Formula	Case	Functional	Computed energy gap [eV]	experimental value
AlMn₂B₂ MAB phase	uniaxial strain ε = +1% along [001]	r2SCAN	0.00	unstrained AlMn2B2 (Cmmm): band gap = 0 eV (metallic, no gap)